First-principles data

When calcium nickel silicide (CaNiSi3) (I4mm) is calculated with optB86b-vdW, the calculated band gap is 0.0 eV.
We ran GGA-PBEsol on tetragonal SrTiO3 (I4/mcm) and found that its calculated band gap is 2.0 eV. Measurements on it find a band gap of 3.22 eV (perovskite, single crystal, 8 K, photoluminescence).
When CsRbMg2P2 (P4mm) is calculated with SCAN, the calculated band gap is 1.9 eV.
We ran HSEsol on CoCuSn4 (P4/mmm) and found that its calculated band gap is 0.0 eV.